First-principles data

With GGA-PBE, we obtain for the (010) surface plane of ordered Ta0.5Nb0.5C (R-3m) (7.9 Å slab) a WF of 3.97 eV.
Calculations on the (010) surface of TiPtSi2 (Pmn21) (11.3 Å film) with GGA-PBEsol yield a WF of 4.04 eV.
With r²SCAN, we obtain for a nanosheet of graphite (C) (P6_3/mmc) (1-layer slab) (remark: doubtful) a WF of 4.32 eV. In the lab, C (graphene, P63/mmc) shows a work function of 4.34 eV (monolayer, film).
Calculations on a nanosheet of TaSnSe4 (P2/m) (1-layer slab) with DFT-LDA yield a WF of 5.48 eV.
Calculations on the (001) surface of Ti3CN2 (Immm) (18.0 Å film) with GGA-PBEsol yield a WF of 3.00 eV.
With r²SCAN, we obtain for the (010) surface plane of ordered Mg0.25Cd0.25Zn0.5O (Amm2) (3.9 Å slab) a WF of 5.79 eV.
Calculations on the (11-20) surface plane of PbSiC2 (R3m) (8.5 Å slab) with PBE+D3 yield a WF of 4.43 eV.
Calculations on the (110) surface plane of CsCl-type HfCo (8.8 Å slab) with GGA-PBEsol (remark: not the ground state) yield a WF of 4.02 eV.
Calculations on a (100)-cut slab of Zr4PtZn (film thickness ca. 11 Å, Miller indices {001} in the underlying tetragonal lattice, Ta substitution at the outermost Zr positions) with GGA-PBEsol yield a WF of 3.75 eV.
Calculations on the (010) surface plane of PtNiGeSi (Pmc2_1) (17.7 Å slab) with GGA-PBE yield a WF of 4.68 eV.
With WC, we obtain for the (11-20) surface of HfZrN2 (P-6m2) (4.8 Å film) a WF of 3.14 eV.
Calculations on a (100)-cut slab of Pt3Au2Cu (~9 Å thick, indexed on the ordered crystal's axes, outermost Au replaced by Ag) with GGA-PBEsol yield a WF of 4.91 eV.
With GGA-PBEsol, we obtain for the neutral sulfur vacancy (VS) (5-fold site) in a sheet of SrBiS2F (20-atom supercell) (remark: doubtful) a WF of 4.18 eV.
With DFT-LDA, we obtain for a (001) film of AlAs (about 8 Å thick, with Ga for the outermost Al) a WF of 4.88 eV.
With GGA-PBEsol, we obtain for the (10-10) surface plane of niccolite (NiAs) (15.6 Å slab) a WF of 4.92 eV.
With GGA-PBEsol, we obtain for the (100) surface plane of PtPdSi2 (Pmn2_1) (3.6 Å slab) a WF of 4.94 eV.
Calculations on the (100) surface of beta-Sn (I41/amd) (17.5 Å film) with GGA-PBEsol yield a WF of 4.10 eV. When it is measured, the work function is 4.4 eV ((100) face).
With GGA-PBEsol, we obtain for a (11-20) film of CaAl2Si2 (about 8 Å thick, with Y for the outermost Ca) a WF of 3.77 eV.
Calculations on a nanosheet of NbWMo2S8 (Cm) (1-layer slab) with rev-vdW-DF2 yield a WF of 5.92 eV.
Calculations on the (100) surface plane of AuCu2Sn (Ama2) (4.3 Å slab) with GGA-PBE yield a WF of 4.54 eV.
Calculations on the (001) surface of MnFe2Co2 (Immm) (18.4 Å film) with GGA-PBEsol (remark: doubtful) yield a WF of 4.41 eV.
With DFT-LDA, we obtain for the neutral titanium vacancy (VTi) (site 2 of 3) in a sheet of ordered Zr0.5Ti1.5Te2P (20-atom supercell) a WF of 5.19 eV.
Calculations on the (110) surface plane of TaVRu2 (P4/mmm) (10.3 Å slab) with r²SCAN yield a WF of 4.70 eV.
With GGA-PBEsol, we obtain for a substitutional lead impurity at the bismuth site (PbBi) (site 2 of 2) in a sheet of Bi2InSbTe6 (1 out of 4) (remark: doubtful) a WF of 5.29 eV.
With PBE+rVV10L, we obtain for a nanosheet of MoReS2Se2 (Cm) (layer count 2) (remark: doubtful) a WF of 4.11 eV.
With GGA-PBEsol, we obtain for the (010) surface plane of W2MoGeSi5 (Cm) (9.1 Å slab) a WF of 4.42 eV.
With MS2, we obtain for the (111) surface plane of gamma′-TaCo3 (10.4 Å slab) a WF of 5.06 eV.
With PBE+D3(BJ), we obtain for a nanosheet of 2H-TaS2 (layer count 3) a WF of 5.93 eV. Experimentally, TaS2 (P63/mmc) has a work function of 5.6 eV.
With DFT-LDA, we obtain for a nanosheet of orthorhombic WTe2 (1-layer slab) a WF of 4.68 eV. Experiment gives WTe2 (Pmn21) a work function of 4.9 eV ((001) face, laser ARPES).
Calculations on a nanosheet of ScSbSe2Te (R3m) (layer count 3) with r²SCAN (remark: doubtful) yield a WF of 5.83 eV.
With PW91, we obtain for the (010) surface plane of FeCoAs2 (Pmn2_1) (15.6 Å slab) (remark: doubtful) a WF of 4.75 eV.
Calculations on a (100) film of TaMoGe2Si2 (about 8 Å thick (on the ordered crystal's own axes), with Pd for the outermost Ge) with GGA-PBEsol yield a WF of 4.53 eV.